Computed values

According to r²SCAN, hexagonal chromium rhodium nitride (Cr7RhN16) (space group P-6m2) has a calculated E_g of 0.00 eV. According to HSE, trigonal CaSnTeO6 (space group P312) has a calculated E_g of 4.58 eV. According to r²SCAN, ZrSnS3 (space group Pnma) has a calculated E_g of 1.26 eV. As measured, ZrSnS3 (Pnma) has a band gap of 1.21 eV (powder, optical measurement). At the HSE level, cubic silver bismuth sulfide (AgBi5S8) (space group F-43m) shows a calculated E_g of 2.09 eV.